{"compound": "VSeTe", "system": "two-dimensional structure", "method": "r²SCAN", "magnetic moment [Bohr magnetons per atom]": 0.33}
{"compound": "CoAg", "space_group": "P-6m2", "method": "GGA-PBE", "remark": "doubtful", "magnetic moment [Bohr magnetons per atom]": 0.85}
{"compound": "Cr2HF", "space_group": "P-4m2", "system": "at 1.5 GPa", "method": "r²SCAN", "remark": "not the ground state", "magnetic moment [Bohr magnetons per atom]": 1.52}
{"compound": "NiNbSi", "space_group": "F4̄3m", "system": "in the MoNiSi lattice", "method": "GGA-PBE", "magnetic moment [Bohr magnetons per atom]": 0.00}
{"compound": "Pb₂Ni₃Si₃P₆", "space_group": "I4̄3m", "method": "GGA-PBE", "magnetic moment [Bohr magnetons per atom]": 0.06}
{"compound": "ReTaS₃Se", "space_group": "P3m1", "method": "PBE+D3(BJ)", "magnetic moment [Bohr magnetons per atom]": 0.04}
{"compound": "NiCo₃Fe₄", "space_group": "P4/mmm", "system": "[100], [001] shear strain component = +2.25%", "method": "LDA", "magnetic moment [Bohr magnetons per atom]": 2.06}
{"compound": "MgCo", "space_group": "P6̄m2", "method": "GGA-PBE", "magnetic moment [Bohr magnetons per atom]": 0.65}
{"compound": "manganese silicon nitride", "space_group": "Pna2₁", "system": "+3.6% isotropic strain within the (001) plane", "method": "GGA-PBEsol", "magnetic moment [Bohr magnetons per atom]": 0.00}
{"compound": "NiFeB", "space_group": "Ima2", "method": "LDA", "magnetic moment [Bohr magnetons per atom]": 0.76}
{"compound": "FeMnP₂Se₆", "system": "two-dimensional structure", "method": "r²SCAN", "magnetic moment [Bohr magnetons per atom]": 0.89}
{"compound": "FeMn", "space_group": "P4/nmm", "method": "LDA", "magnetic moment [Bohr magnetons per atom]": 1.43}
{"compound": "MnCdTe₂", "space_group": "Pmmm", "method": "PW91", "magnetic moment [Bohr magnetons per atom]": 0.00}
{"compound": "Na2CoF5", "space_group": "C2/c", "method": "PBE+U", "magnetic moment [Bohr magnetons per atom]": 0.00}
{"compound": "CaRuO2Se", "space_group": "P4/mmm", "method": "r²SCAN", "remark": "doubtful", "magnetic moment [Bohr magnetons per atom]": 0.17}
{"compound": "iron(II) bromide", "system": "two-dimensional structure, isotropic in-plane strain of +3%", "method": "HSE06", "magnetic moment [Bohr magnetons per atom]": 1.33}
{"compound": "TaCrTe₄", "space_group": "P2/m", "system": "alternating spin-up and spin-down (010) planes", "method": "rev-vdW-DF2", "magnetic moment [Bohr magnetons per atom]": 0.00}
{"compound": "spinel CdCr2S4", "space_group": "Fd-3m", "system": "spins ferromagnetic", "method": "GGA-PBEsol", "magnetic moment [Bohr magnetons per atom]": 0.86, "lab value": "CdCr2S4 (Fd-3m): saturation moment per atom = 0.8571 μB"}
{"compound": "nickel phosphorus trisulfide", "space_group": "C2/m", "system": "uniaxially strained by +2% along [100]", "method": "vdW-DF-cx", "remark": "not the ground state", "magnetic moment [Bohr magnetons per atom]": 0.27}
{"compound": "Al₂CoNiRu", "space_group": "I4mm", "method": "GGA-PBE", "magnetic moment [Bohr magnetons per atom]": 0.48}
{"compound": "TaFe2", "space_group": "Fd-3m", "method": "GGA-PBEsol", "remark": "doubtful", "magnetic moment [Bohr magnetons per atom]": 0.74}
{"compound": "L12 FePd₃", "space_group": "Pm3̄m", "method": "GGA-PBEsol", "magnetic moment [Bohr magnetons per atom]": 1.08, "lab value": "saturation moment per atom = 1.09 μB (Cu3Au type, 0 K, ordered state)"}
{"compound": "MnInF₃", "space_group": "R3m", "method": "GGA-PBE", "magnetic moment [Bohr magnetons per atom]": 1.00}
{"compound": "CoZrN₂", "space_group": "R3̄m", "method": "LDA", "remark": "not the ground state", "magnetic moment [Bohr magnetons per atom]": 0.16}
{"compound": "GdEuReC2", "space_group": "Pnma", "method": "PBE+U", "magnetic moment [Bohr magnetons per atom]": 2.84}
{"compound": "FeCuF₄", "space_group": "Cmmm", "method": "GGA-PBEsol", "magnetic moment [Bohr magnetons per atom]": 0.83}
{"compound": "Ni₂Pd", "space_group": "Immm", "method": "WC", "magnetic moment [Bohr magnetons per atom]": 0.59}
{"compound": "NiCoFe", "space_group": "P3m1", "system": "[0001], [11̄00] shear strain component = +1.2%", "method": "RPBE", "magnetic moment [Bohr magnetons per atom]": 1.63, "lab value": "unstrained Fe0.3333Co0.3333Ni0.3333 (alloy, Fm-3m): saturation moment per atom = 1.7 μB (5 K, SQUID magnetometry)"}
{"compound": "VNbTi₂Se₈", "space_group": "Pmmm", "method": "r²SCAN", "magnetic moment [Bohr magnetons per atom]": 0.13}
{"compound": "Sr2HfRuO6", "space_group": "P4/mmm", "system": "-1.6% biaxial strain in the (100) plane", "method": "GGA-PBE", "remark": "doubtful", "magnetic moment [Bohr magnetons per atom]": 0.19}
{"compound": "Co4TiAl3", "space_group": "Im-3m", "system": "on the lattice of Co4Al3Fe", "method": "r²SCAN", "magnetic moment [Bohr magnetons per atom]": 0.12}
{"compound": "Fe₂Se₃O₉", "space_group": "P6₃/m", "system": "uniaxially strained by +1.5% along [0001]", "method": "LDA+U", "remark": "not the ground state", "magnetic moment [Bohr magnetons per atom]": 0.71}